Q: What does LDA give for Ca5Cd (P4/mmm)?
A: The cell volume per atom is 33.3 Å^3/atom.

Task: estimate the optB88-vdW result for LuMoO4I (C2/m).
Answer: cell volume per atom 19.1 Å^3/atom

Q: What does SG4 give for Zr₂N (P4₂/mnm, No. 136)?
A: The cell volume per atom is 15.7 Å^3/atom.

Task: estimate the rev-vdW-DF2 result for MoWNb₂ (Cmm2, No. 35).
Answer: cell volume per atom 16.7 Å^3/atom

Q: What does mBEEF give for AuCuZnAl (F-43m)?
A: The cell volume per atom is 14.1 Å^3/atom.

Q: What does MACE-MPA-0 (machine-learned potential) give for Y5LiS8 (I-4)?
A: The cell volume per atom is 20.6 Å^3/atom.

Q: What does HSE06+D3(BJ) give for Zr3SeS2H3Cl3 (Cm)?
A: The cell volume per atom is 16.4 Å^3/atom.

Q: What does GFN1-xTB (tight binding) give for Al₃Ga₃InAs₇ (R3m, No. 160)?
A: The cell volume per atom is 23.2 Å^3/atom.

Q: What does SCAN+rVV10 give for Ba4PbO5 (I4)?
A: The cell volume per atom is 20.3 Å^3/atom.

Task: estimate the PET-OMAD-S (machine-learned potential) result for AgRuMo (I4mm, No. 107).
Answer: cell volume per atom 15.4 Å^3/atom

Q: What does Tersoff (force field) give for Si₅C₃ (R3m, No. 160) (+1% [0001] uniaxial strain)?
A: The cell volume per atom is 12.1 Å^3/atom.

Task: estimate the HSE06 result for K₃TeH (Pm3̄m, No. 221).
Answer: cell volume per atom 30.8 Å^3/atom

Task: estimate the PBEsol result for Ba2SeH2 (I4/mmm).
Answer: cell volume per atom 23.2 Å^3/atom

Task: estimate the rev-vdW-DF2 result for rhombohedral graphite (C) (R3̄m, No. 166) (at 3 GPa).
Answer: cell volume per atom 8.2 Å^3/atom
Measurements on C (R-3m) at ambient pressure find a volume of 8.74 Å³/atom (diffraction).

Q: What does HSE06 give for In₄AsN₃ (Pm3̄m, No. 221)?
A: The cell volume per atom is 15.2 Å^3/atom.

Task: estimate the r²SCAN result for NiSrSi₂ (R3m, No. 160).
Answer: cell volume per atom 19.3 Å^3/atom